Benchmark for K3GaF6 (Fm-3m)

Volume: calculated: PET-OMat-S (machine-learned potential) 17.44 Å³/atom; r2SCAN+rVV10 16.13 Å³/atom; r²SCAN 16.43 Å³/atom; GGA-PBEsol 16.67 Å³/atom; GGA-PBE 17.44 Å³/atom; HSE 16.87 Å³/atom | expt.: 16.26 Å³/atom (diffraction)
Lattice constant a: calculated: GGA-PBEsol 8.737 Å | expt.: 8.528 Å (cubic cryolite type, Rietveld refinement); 8.665 Å (diffraction)